1. GdZnTl intermetallic (P6₃/mmc): PBE maximum local spin moment 7.067 Bohr magnetons
2. tin selenide (SnSe) (Cmcm): rVV10 average volume per atom 28.2 Å³/atom; vs experiment: SnSe (Fm-3m): volume = 27.27 Å³/atom (diffraction)
3. ordered Sr₀.₅Ca₀.₅RuO₃ (I4̄2m): PBEsol magnetic moment 0.32 μB/atom
4. wurtzite CdO (P63mc): TPSS average volume per atom 16.8 Å³/atom; vs experiment: CdO (Fm-3m): volume = 12.94 Å³/atom (diffraction)